First-principles data

Q: What does PBE+U give for LiPtNiF6 (P42nm)?
A: The volume is 12 Å³ per atom.

Q: What does r2SCAN+SOC give for potassium lead phosphide (K4PbP2) (R-3m, rhombohedral)?
A: The volume is 38 Å³ per atom.

Task: estimate the GFN1-xTB (tight binding) result for wurtzite GaAs (P63mc).
Answer: volume 24 Å³ per atom
Experimentally, GaAs (F-43m) has a volume of 22.59 Å³/atom (diffraction).

Task: estimate the optB88-vdW result for TiNbAlC (P-6m2) (P-6m2 order with 33% unlike pairs).
Answer: volume 14 Å³ per atom

Q: What does LDA give for WMoO6 (Imma) (+2.4% uniaxial strain along [001])?
A: The volume is 14 Å³ per atom.

Q: What does revPBE+D3(BJ) give for B2 MgAu ((111)-plane biaxial strain: +3%)?
A: The volume is 18 Å³ per atom.
When unstrained MgAu (Pm-3m) is measured, the volume is 17.48 Å³/atom (diffraction).

Q: What does PET-OMAD-S (machine-learned potential) give for tungsten hafnium oxide (WHfO4) (Cmmm, orthorhombic)?
A: The volume is 12 Å³ per atom.

Task: estimate the PBEsol result for zirconium tantalum carbide (ZrTaC2) (R-3m, rhombohedral).
Answer: volume 12 Å³ per atom

Task: estimate the PET-OMat-S (machine-learned potential) result for In7AlAs3Sb5 (P3m1).
Answer: volume 33 Å³ per atom

Q: What does PBEsol give for ordered HgTe0.5S0.5 (P4/mmm, tetragonal) (at 1 GPa)?
A: The volume is 24 Å³ per atom.

Q: What does LDA give for ordered Mg0.25Zn0.75O (P3m1, trigonal) ((0001)-plane biaxial strain: -1%)?
A: The volume is 11 Å³ per atom.

Task: estimate the PBE result for ordered Sc0.5Al0.5N (Pna21, orthorhombic).
Answer: volume 12 Å³ per atom